First-principles data

MACE-MPA-0 (machine-learned potential) predicts that AlGa2BP4 [Amm2, #38] (remark: without LO-TO splitting) has a highest zone-center phonon of 484 cm⁻¹.

rVV10 gives fluorite-type strontium chloride [Fm-3m, #225] a volume of 28 Å³ per atom. Measurements on it find a volume of 28.30 Å³/atom (diffraction).